Cs2SnAs2Se9 (P21): calculated and measured properties

Volume
- lab: 31.02 Å³/atom (296 K, diffraction)
- calculated, r²SCAN+rVV10: 30.99 Å³/atom